Calculated properties

compound	symmetry	case	theory	remark	result	expt.
AlW	#129	-	PET-OMAD-S (machine-learned potential)	-	V/N 15.2 Å³ per atom	-
TiNb3C4	Pm-3m	-	LDA	without LO-TO splitting	highest Γ-point phonon frequency 626 cm^-1	-
Ba4InGa5Si2	Imm2	-	r²SCAN	-	average distance from In to its 3 nearest neighbors 2.623 Å	-
Li7O2I3	#139	-	GGA-PBEsol	-	bulk modulus B 27 GPa	-
Au2RbCsF8	#44	-	r²SCAN	-	V/N 18.0 Å³ per atom	-
Sn6Se5Te	C2/m	-	GGA-PBEsol	-	V/N 27.1 Å³ per atom	-
Zn5SSe4	#160	biaxial ε∥ = -2.4%, (11-20) plane	GW (G₀W₀@PBEsol)	-	calculated minimum vertical band gap 2.456 eV	ZnS0.2Se0.8 (P63mc): band gap = 2.84 eV (nanostructure, UV-vis absorption edge)
Cs2GeF2Cl4	#139	biaxial ε∥ = +1%, (001) plane	r²SCAN	-	relative change in the (001) interplanar spacing -0.760 %	-
TbMn2B2	I4/mmm	-	MACE-MPA-0 (machine-learned potential)	not the ground state	E_f -0.42 eV atom⁻¹	-
Zr4GaSi	I422	-	HSE	-	calculated energy gap 0.00 eV	-
CaBO3	P1	-	GGA-PBEsol	-	elastic Debye temperature θD 514.3 K	-
PbNa2I4	#65	biaxial ε∥ = -1.2%, (001) plane	DD-RSH-CAM	-	calculated energy gap 4.29 eV	-